Simulation summary

TaSnSe₄ in #164, -1.5% (0001) biaxial strain by PBE+D3(BJ) → volume 22.8 Å³/atom
thortveitite-type Mg2As2O7 in C2/m by DFT (PBEsol) → volume 11.9 Å³/atom; vs experiment: volume = 11.77 Å³/atom (diffraction)
NaGaTe₂ in #140, using the NaInTe₂ cell parameters by DFT (PBE) (remark: doubtful: the gap is so narrow that the bands may be inverted) → mean electron mass 0.25 m_e
Ba₂TiSnO₆ in #225, +0.75% (110) biaxial strain by DFT (PBE) → calculated smallest direct gap 2.614 eV
wurtzite AlN in P63mc, +1% biaxial strain in the (0001) plane by MACE-MPA-0 (machine-learned potential) → energy relative to the unstrained cell 2.787 meV/atom, mean in-plane stress, positive in tension 4.100 GPa
TaVMoC2 in R3m, +3% uniaxial strain along [1-100] by DFT (r2SCAN) → lattice constant a 3.113 Å, lattice constant c 21.17 Å, density 10.03 g/cm³, mean distance to the nearest neighbour 2.115 Å, shortest distance from V to its first shell of neighbours 2.133 Å, longest distance from V to its first shell of neighbours 2.177 Å
ordered Sn₀.₅Ge₀.₅O in #129, -0.75% (001) biaxial strain by rVV10 → energy relative to the unstrained cell 1.182 meV/atom, mean in-plane stress, positive in tension -1.434 GPa
B2 MnV by DFT (PBEsol) → bulk modulus 264 GPa
ZrMoN₂ in #166, sheared by +6.75% between the [0001] and [112̄0] axes by DFT (PBE) → mean distance to the nearest neighbour 2.164 Å, shortest distance from Zr to its first shell of neighbours 2.185 Å, longest distance from Zr to its first shell of neighbours 2.292 Å
ZrTiO4 in F-43m, on the lattice of GeTiO4 by r2SCAN0 → calculated smallest direct gap 7.578 eV; vs experiment: unstrained ZrTiO4 (alloy, Pbcn): band gap = 3.65 eV (diffuse reflectance at room temperature)
C40 NbSi2 in P6422 by DFT (PBE) → energy of formation -0.57 eV/atom; vs experiment: formation enthalpy = -32.1 kcal/mol (298 K)
Ru2ClBr5 in Amm2 by DFT (PBE) → density of states within about 0.2 eV of the Fermi level 0.730 states/eV per atom